Simulation summary

rutile GeO<sub>2</sub> (-0.8% uniaxial strain along [001]) was studied in DFT-PBEsol, where its volume equals 9 Å³/atom. In the lab, unstrained GeO2 (P42/mnm) shows a volume of 9.22 Å³/atom (diffraction).
IrB<sub>2</sub> in Pmmn was studied in DFT (LDA), where its density of states within about 0.4 eV of the Fermi level equals 0.267 states/eV per atom.
Ga4AlN5 in I-4m2 was studied in DFT-r2SCAN, where its density equals 5.584 g/cm³, its mean distance to the nearest neighbour equals 1.931 Å, its lattice constant a equals 3.164 Å, its lattice constant c equals 22.33 Å and its mean distance from the N site to its 4 nearest neighbours equals 1.937 Å.
TaAs2 in P6422 was studied in DFT-r2SCAN (remark: without LO-TO splitting), where its highest zone-center phonon equals 211 cm-1. Measurements on TaAs2 (C2/m) find a highest zone-centre phonon of 286 cm⁻¹ (by Raman scattering, on a single crystal).
Within PET-OMat-S (machine-learned potential), InAgS<sub>2</sub> in Pmn2<sub>1</sub> is found to have a volume of 26 Å³/atom. Experiment gives InAgS2 (R-3m) a volume of 19.76 Å³/atom (diffraction).
Within DFT-HSE06, Al<sub>3</sub>InSc<sub>2</sub>N<sub>6</sub> in P3m1 is found to have a calculated band gap of 2.4 eV.
Ba2HgS2Br2 in C2/m was studied in DFT-PBEsol, where its shear modulus (Hill average) equals 4.18 GPa, its Young's modulus (Hill average) equals 11.28 GPa, its highest zone-centre vibration of the computed cell equals 368.4 cm⁻¹, its Poisson's ratio (Hill average) equals 0.350, its longitudinal speed of sound in a polycrystal equals 1.992 km/s and its transverse speed of sound in a polycrystal equals 0.956 km/s.
Within DFT-PBEsol, SnCaK<sub>2</sub>S<sub>4</sub> in P2/m is found to have a lowest optical phonon at the zone centre (negative if imaginary) of 72.48 cm⁻¹.
TiCrSi<sub>3</sub>C<sub>5</sub> in P3m1 (+1% biaxial strain in the (0001) plane, other dimensions held) was studied in r²SCANh, where its magnetic moment equals 0.2 μB/atom.
Mn<sub>2</sub>SrC<sub>2</sub> in I4/mmm was studied in DFT-PBEsol (remark: doubtful: it relaxed to a cell whose proportions differ from the given one's by over 8%), where its formation energy equals -0.2 eV/atom.
Within PET-MAD-S 1.6 (machine-learned potential), C15 Laves phase V<sub>2</sub>Ta (-1.6% biaxial strain in the (111) plane) is found to have an energy relative to the unstrained cell of 7.085 meV/atom and a mean in-plane stress, positive in tension of -4.907 GPa.
Within PET-OMat-S (machine-learned potential), SnPt<sub>2</sub>Ti<sub>2</sub>Si in R3m (remark: without LO-TO splitting) is found to have a highest zone-center phonon of 327 cm-1.
Within r²SCAN+rVV10+SOC, BiLuRb<sub>2</sub>S<sub>4</sub> in P2/m (at 4 GPa) is found to have a calculated band gap of 1.9 eV.
Within WC, ZnCuBa<sub>2</sub> in R3m (at 3 GPa) is found to have a density of states within about 0.2 eV of the Fermi level of 0.853 states/eV per atom and a mean Fermi velocity of 3.829 10⁵ m/s.
Within DFT-r2SCAN, rock-salt PbSe in Fm-3m (+4.5% shear strain between [110] and [001]) is found to have a calculated band gap of 0.4 eV. In experiments on unstrained PbSe (halite, Fm-3m), the band gap is 0.26 eV (298 K).
Within r²SCAN+D3(BJ)-ATM, Zn<sub>2</sub>Be<sub>2</sub>Te<sub>3</sub>Se in Pm is found to have a hole mass (harmonic mean over directions) of 0.358 m_e.